With r²SCAN, we obtain for Tb3AuSnS7 in P63 a largest coupling of a longitudinal thickness vibration of 12.3 %, a largest longitudinal piezoelectric strain coefficient of 31.7 pC/N, a largest longitudinal piezoelectric stress coefficient of 1.15 C/m², a largest transverse coefficient e31,f of a clamped film of 0.91 C/m², a largest longitudinal piezoelectric voltage coefficient of 180.8 mV m/N and a largest harvesting figure e31,f²/ε of 5.3 GPa.
Calculations on sanbornite (BaSi2O5) with r²SCAN yield a volume of 15.1 Å³ per atom. As measured, BaSi2O5 (Pnma) has a volume of 15.05 Å³/atom (diffraction).
Calculations on Ba4Ti3Si3O16 in Cmc21 with HSE06 yield a calculated band gap of 5.72 eV.
With r²SCAN+rVV10, we obtain for KIn2PS2 in P-4m2 a formation energy of -0.85 eV per atom.
With r²SCAN, we obtain for Li2Mg3Si2 in R3m a calculated band gap of 0.23 eV.
With r²SCAN, we obtain for LuRh2In in Fm-3m a net magnetic moment of 0.00 μB per atom.
With r²SCAN, averaged at 300 K, we obtain for Sr(N3)2 in Fddd a mean hole mass of 5.45 mₑ.
With r²SCAN+rVV10, we obtain for Bi4Re2O13 in P1 a lowest optical vibration at Γ of 34 cm⁻¹, a highest vibration at Γ, with the longitudinal shift of 1049 cm⁻¹ and a least principal static permittivity of 6.59.